{"compound": "Rb2K2MgP2", "space_group": "R-3m", "method": "PET-OMat-S (machine-learned potential)", "shear modulus (Hill average) [GPa]": 8.05, "Young's modulus (Hill average) [GPa]": 20.20, "elastic constant C11 [GPa]": 24.42, "elastic constant C12 [GPa]": 9.81, "elastic constant C13 [GPa]": 5.47, "elastic constant C33 [GPa]": 33.73}
{"compound": "Ca2CuF8", "space_group": "C2/m", "system": "ε_biax = +3% in the (010) plane", "method": "r2SCAN meta-GGA", "lattice constant a [Å]": 9.765, "lattice constant b [Å]": 7.091, "lattice constant c [Å]": 4.572, "density [g/cm³]": 3.303, "mean distance to the nearest neighbour [Å]": 1.993, "longest distance from Ca to its first shell of neighbours [Å]": 2.532}
{"compound": "C6Br3I3", "space_group": "C2/c", "method": "r²SCAN+D3(BJ)", "mean electron effective mass [m_e]": 0.52}
{"compound": "Ca4SbAsBr2", "space_group": "I-4m2", "method": "DFT (PBEsol)", "lowest optical phonon at the zone centre (negative if imaginary) [cm⁻¹]": 39.58}
{"compound": "Ba2SrZr2TiO9", "space_group": "P-3m1", "method": "DFT (PBEsol)", "mean electron effective mass [m_e]": 0.60}
{"compound": "Na5H4F", "space_group": "R-3m", "system": "ε_biax = +1% in the (0001) plane", "method": "vdW-DF", "hole mass (harmonic mean over directions) [m_e]": 2.529, "energy relative to the unstrained cell [meV/atom]": 0.569, "mean in-plane stress, positive in tension [GPa]": 0.626}
{"compound": "Cu4AgSn", "space_group": "C2", "method": "DFT (PBEsol)", "density of states within about 0.2 eV of the Fermi level [states/eV per atom]": 0.277}
{"compound": "BaNdPt4", "space_group": "F-43m", "method": "optPBE-vdW", "density of states within about 0.2 eV of the Fermi level [states/eV per atom]": 1.632, "spin polarisation near the Fermi level [%]": 55.80, "largest spin moment on one atom [μB]": 3.210}
{"compound": "EuAgSF", "space_group": "P4/nmm", "method": "DFT (PBEsol)", "net magnetic moment [μB/atom]": 1.73}
{"compound": "Pb4Cd2Se5Te", "space_group": "P-3m1", "method": "vdW-DF3-opt2", "formation energy [eV/atom]": -0.51}
{"compound": "CsVAs2Se7", "space_group": "C2", "method": "OFR2", "density of states within about 0.4 eV of the Fermi level [states/eV per atom]": 0.273}
{"compound": "reidite (zirconium silicate)", "system": "at p = 12 GPa", "method": "DFT (PBEsol)", "volume [Å³/atom]": 9.4, "expt.": "ZrSiO4 (I41/a) at ambient pressure: volume 10.09 Å³/atom (diffraction)"}
{"compound": "YNiPb", "space_group": "P63/mmc", "method": "r²SCAN+rVV10", "volume [Å³/atom]": 21.0}
{"compound": "Co2PtMn", "space_group": "Pmmm", "method": "DFT (PBEsol)", "volume [Å³/atom]": 11.7}
{"compound": "NbMn2Te6", "space_group": "C2/m", "system": "ε_biax = -0.8% in the (010) plane", "method": "rVV10", "volume [Å³/atom]": 26.3}
{"compound": "VNi5", "space_group": "Cmmm", "method": "N12", "formation energy [eV/atom]": -0.16}